* cubic rubidium manganese bromide (RbMnBr3) [Pm-3m]: r2SCAN+U+rVV10 average volume per atom 30.3 A^3/atom [measured: RbMnBr3 (P63/mmc): volume 31.43 Å³/atom (diffraction)]
* In2Mo3O12 [R3]: GGA-PBE average volume per atom 21.2 A^3/atom
* monoclinic Rb2Be2O3 [P21/c]: r²SCAN average volume per atom 17.9 A^3/atom
* cubic LaAc3Fe4O12 [Im-3m]: HSE06 average volume per atom 12.3 A^3/atom
* orthorhombic VW2GaB4 [Pmmm]: r²SCAN average volume per atom 9.9 A^3/atom
* rhombohedral KTa(PO4)2 [R-3]: r²SCAN average volume per atom 14.8 A^3/atom
* triclinic V3SiO6 [P-1]: r2SCAN+U average volume per atom 9.6 A^3/atom
* triclinic NbTe2Cl5 [P-1]: r2SCAN+rVV10 average volume per atom 28.1 A^3/atom
* orthorhombic K2PH2 [Imm2]: GGA-PBEsol average volume per atom 23.4 A^3/atom
* triclinic Ni5I2O12 [P1]: r2SCAN+rVV10 average volume per atom 10.5 A^3/atom
* tetragonal Li4SiBr8 [P-42m]: r²SCAN average volume per atom 26.6 A^3/atom
* tetragonal Cu4SnS5 [I-4]: r²SCAN average volume per atom 18.8 A^3/atom
* BaFeS2 [C2/c]: r2SCAN+rVV10 average volume per atom 24.2 A^3/atom
* Sc3CoPd2Al3 [P-62m]: r²SCAN average volume per atom 16.8 A^3/atom
* cubic WRu2Be [Fm-3m]: r²SCAN average volume per atom 13.1 A^3/atom
* Dy2Au3Si3 [Amm2]: r²SCAN average volume per atom 19.1 A^3/atom
* L12 LaPb3: r²SCAN average volume per atom 30.3 A^3/atom [measured: volume 30.16 Å³/atom (diffraction)]
* tetragonal Cs2PdH2 [I4/mmm]: r²SCAN average volume per atom 27.0 A^3/atom
* cubic antimony trioxide (Sb2O3) [Fd-3m]: r²SCAN average volume per atom 18.0 A^3/atom [measured: volume 17.17 Å³/atom (diffraction)]
* orthorhombic Be2MnI6 [Ibam]: r2SCAN+U+rVV10 average volume per atom 35.9 A^3/atom
* triclinic Sb2N2Se3F12 [P1]: r2SCAN+D4 average volume per atom 16.0 A^3/atom
* tetragonal Ti4CoNi5Sn4 [I-42m]: GGA-PBEsol average volume per atom 15.1 A^3/atom
* CoRuBe6 [P4/mmm]: r²SCAN average volume per atom 8.8 A^3/atom
* monoclinic Bi2MnS4 [C2/m]: r²SCAN average volume per atom 24.0 A^3/atom